LiTlTeO3 in R3m | r2SCAN meta-GGA | volume per atom 18.3 A^3/atom
cubic InRhK2H6 in Fm-3m | HSE06 hybrid DFT | volume per atom 13.8 A^3/atom
tetragonal lithium perrhenate (LiReO4) in I4_1/a | r2SCAN meta-GGA | volume per atom 12.6 A^3/atom [experimental value: LiReO4 (P-1): volume 14.47 Å³/atom (diffraction)]
hexagonal Ru3Y3SiAs2 in P-62m | r2SCAN meta-GGA | volume per atom 18.0 A^3/atom
monoclinic ClO2BF4 in Cc | r²SCAN+D4 | volume per atom 12.8 A^3/atom [experimental value: volume 14.11 Å³/atom (diffraction)]
NaSi2P3 in Cc | r²SCAN+rVV10 | volume per atom 20.0 A^3/atom
tetragonal HgHf2 in I4/mmm | r2SCAN meta-GGA | volume per atom 21.5 A^3/atom
cubic Zn7W in Fm-3m | r2SCAN meta-GGA | volume per atom 14.3 A^3/atom
MoZn9 in R-3m | DFT (PBEsol) | volume per atom 14.1 A^3/atom
ZrSn2S6 in P21/m | r2SCAN meta-GGA | volume per atom 24.4 A^3/atom
Pt2Be2Si in P3m1 | r2SCAN meta-GGA | volume per atom 13.2 A^3/atom
orthorhombic Zn3Hg in Cmcm | r2SCAN meta-GGA | volume per atom 17.5 A^3/atom
hexagonal Au5Li in P-62m | r2SCAN meta-GGA | volume per atom 16.9 A^3/atom
monoclinic vanadium pentasulfide (V2S5) in C2/m | r2SCAN meta-GGA | volume per atom 19.7 A^3/atom
monoclinic platinum pyrophosphate (PtP2O7) in P2_1/c | r2SCAN meta-GGA | volume per atom 12.2 A^3/atom [experimental value: volume 12.11 Å³/atom (diffraction)]
tetragonal NiBaSi3 in I4mm | r2SCAN meta-GGA | volume per atom 18.5 A^3/atom
tetragonal CuAgTl2I4 in I-42m | r2SCAN meta-GGA | volume per atom 33.2 A^3/atom
tetragonal Al2CuRh in P4/mmm | r2SCAN meta-GGA | volume per atom 13.1 A^3/atom
fluorite-type SrCl2 in Fm-3m | r2SCAN meta-GGA | volume per atom 28.5 A^3/atom [experimental value: volume 28.30 Å³/atom (diffraction)]
rhombohedral BePt2Li in R-3m | r2SCAN meta-GGA | volume per atom 11.7 A^3/atom
cubic perovskite sodium magnesium fluoride | r2SCAN meta-GGA | volume per atom 11.8 A^3/atom [experimental value: NaMgF3 (Pnma): volume 11.29 Å³/atom (300 K, diffraction)]
CdSn5Te6 in R3m | r²SCAN+rVV10 | volume per atom 32.8 A^3/atom
cubic WThK2O6 in Fm-3m | r2SCAN meta-GGA | volume per atom 15.1 A^3/atom
rhombohedral CoAc2YO6 in R-3 | r²SCAN+U | volume per atom 13.5 A^3/atom
trigonal AuK2C6 in P-3m1 | r²SCAN+rVV10 | volume per atom 17.0 A^3/atom
Yb2PdCu2Zn4 in C2/m | r2SCAN meta-GGA | volume per atom 16.6 A^3/atom
tetragonal GaBa3S4Br in I4/mcm | r²SCAN+rVV10 | volume per atom 27.3 A^3/atom [experimental value: GaBa3S4Br (Pnma): volume 27.56 Å³/atom (153 K, diffraction)]
orthorhombic Ti2O7C4 in Cmmm | r²SCAN+rVV10 | volume per atom 12.4 A^3/atom
antiperovskite TlTi3C | r2SCAN meta-GGA | volume per atom 15.3 A^3/atom
AgAuCl4 in C2/c | optB86b-vdW | volume per atom 24.2 A^3/atom [experimental value: volume 24.88 Å³/atom (diffraction)]
PbBi2Se4 in Pnma | r²SCAN+rVV10 | volume per atom 28.5 A^3/atom
hexagonal Al2La2Br in P6_3/mmc | DFT (PBEsol) | volume per atom 26.9 A^3/atom